Simulation summary

Sb₂Se₂S (space group R3̄m) by hybrid DFT (HSE06) → calculated band gap 0.3 eV; vs measured: Sb2Se2S (alloy, Pnma): band gap 1.25 eV (nanostructure, optical absorption)
Tl₂AgBrCl₂ (space group Pnma) by r²SCAN with the gap of HSE06, with independent particles → film's extinction coefficient k at 193 nm 1.39, film's refractive index n at 193 nm 2.45